With PBEsol, we obtain for In2Li2SrP2 [R-3m] (lattice fixed to that of Na2Li2SrP2) a mean density of states in a window of roughly ±0.2 eV centred on EF of 0.398 states/eV per atom. Calculations on Ba2MgSe2F2 [P-4m2] with HSE12 yield a calculated energy gap of 3.95 eV. Calculations on Ag2CuF4 [Cmce] ((001) in-plane biaxial strain of +1%) with PBEsol+DMFT yield a largest local d moment surviving at long times in the paramagnet of 0.938 μ_B and a max. instantaneous d moment of 0.980 μ_B. Calculations on InGa3PSb3 [Amm2] (-1.5% biaxial strain in the (100) plane) with PBEsol yield a R at 589 nm of 43.70 %, a refractive index at 589 nm of 4.254, a refractive index at 193 nm of 0.778 and an imaginary part of the refractive index at 193 nm of 2.321. With rVV10, we obtain for C10H8Cl2F2N2Pt [P-1] (at a pressure of 0.5 GPa) a V/N of 11.2 Å³ per atom. Experiment gives C10H8Cl2F2N2Pt (P-1) at ambient pressure a volume of 11.95 Å³/atom (150 K, diffraction). With MACE-MPA-0 (machine-learned potential), we obtain for Ni3Tl2SeS [R3m] a wavenumber of the lowest-lying optical phonon at the Brillouin zone centre (negative if imaginary) of 49.16 1/cm. With rMGGAC, we obtain for Sr8Ir4CoPt3 [R3m] a net magnetization of 0.14 μ_B/atom. With GAM, we obtain for RaIrPtO6 [P312] a net magnetization of 0.33 μ_B/atom. Calculations on Ta2ReS4Se2 [P3m1] with r2SCAN+D3(BJ) (remark: doubtful) yield a spin polarisation near the Fermi level of -7.84 %. Calculations on Nb2Ni [Cmmm] (Cmmm order) with PBEsol yield a mean density of states in a window of roughly ±0.4 eV centred on EF of 1.088 states/eV per atom, an ω_max(Γ) of the simulation cell of 263.5 1/cm and a ΔE relative to the Fmmm configuration of 90.24 meV per atom. Calculations on C5H10N2NiO8 [P-1] (at a pressure of 4 GPa) with r2SCAN+rVV10 yield a net magnetization of 0.08 μ_B/atom. With r2SCAN, we obtain for TiPt5P [P4/mmm] a calculated energy gap of 0.00 eV. Calculations on SrFeAl2 [Cmcm] with SCAN+rVV10 (remark: not the ground state) yield a mean density of states in a window of roughly ±0.2 eV centred on EF of 0.523 states/eV per atom, a spin polarisation near the Fermi level of -6.89 % and a highest spin moment of any atom of 2.338 μ_B. Calculations on Ca6Fe2O [Fm-3m] with PBEsol yield a mean density of states in a window of roughly ±0.2 eV centred on EF of 1.937 states/eV per atom, a spin polarisation near the Fermi level of -67.31 %, a polycrystalline shear modulus in the Voigt-Reuss-Hill approximation of 14.45 GPa, a modulus of elasticity (Hill average) of 37.94 GPa, a C11 of 43.09 GPa and a C12 of 29.09 GPa. With r2SCAN, we obtain for HfTaCoSi2 [I-4m2] (remark: doubtful) a M_orb for the most magnetic atomic species of 0.055 μ_B. Calculations on Ba2SrAl2SnS9 [P-3m1] with optB88-vdW yield a mean density of states in a window of roughly ±0.4 eV centred on EF of 0.554 states/eV per atom.